First-principles data

We ran r2SCAN+rVV10 on SrSnS₂ [Pmn2₁] and found that its volume is 26.2 Å³/atom.

We ran r²SCAN on Lu₅Ge₃C [P6₃/mcm] and found that its volume is 20.5 Å³/atom.

When La₃IrIn [P2₁/m] is calculated with r²SCAN, the volume is 31.2 Å³/atom.

We ran r²SCAN on CsAcZnO₃ [P2₁/m] and found that its volume is 22.1 Å³/atom.

When SrRh3Si2 [Imma] is calculated with r²SCAN, the volume is 16.5 Å³/atom.

When Zr₂PdPt₅ [Pbam] is calculated with r²SCAN, the volume is 16.2 Å³/atom.

When CaAg2P4O12 [P4/nbm] is calculated with r²SCAN, the volume is 12.7 Å³/atom.

When SrNi(SeO₄)₂ [R-3] is calculated with r2SCAN+U, the volume is 12.7 Å³/atom.

We ran r2SCAN+rVV10 on K₂HfSe₃ [Cmcm] and found that its volume is 31.4 Å³/atom.

We ran r²SCAN on ScHf₃Pd₄ [Pm] and found that its volume is 18.6 Å³/atom.

When NiCuBi [P4/nmm] is calculated with r²SCAN, the volume is 16.7 Å³/atom.

We ran r²SCAN on Y₅Pt₂Ge₅ [C2/m] and found that its volume is 22.0 Å³/atom.

We ran r²SCAN on AgH₂F₃ [C2/c] and found that its volume is 10.2 Å³/atom.

We ran r²SCAN on ZrPdAl [Pnma] and found that its volume is 17.6 Å³/atom.

We ran r²SCAN on La₈Rh₂Ir₃ [C2/m] and found that its volume is 30.9 Å³/atom.

We ran r²SCAN on SrCo2Sn8 [Cccm] and found that its volume is 24.2 Å³/atom.

When Ba2CdGa7 [P-4m2] is calculated with r²SCAN, the volume is 23.0 Å³/atom.

We ran r²SCAN on Fe₃Co₂Ir₃ [Pmmm] and found that its volume is 13.1 Å³/atom.

When C₆H₈O₆U [P-1] is calculated with r2SCAN+rVV10, the volume is 10.2 Å³/atom. In experiments on it, the volume is 10.54 Å³/atom (293 K, diffraction).

We ran r2SCAN+U on La₂NiMnO₆ [Fm-3m] and found that its volume is 11.5 Å³/atom.

When RbNaY2F8 [Pmmm] is calculated with r²SCAN, the volume is 14.9 Å³/atom.

When WNi₂Rh [Pnma] is calculated with r²SCAN, the volume is 12.5 Å³/atom.

When WNi₆Ir [Fmmm] is calculated with r²SCAN, the volume is 11.6 Å³/atom.

When AsOCl [P2₁/c] is calculated with r2SCAN+rVV10, the volume is 21.6 Å³/atom.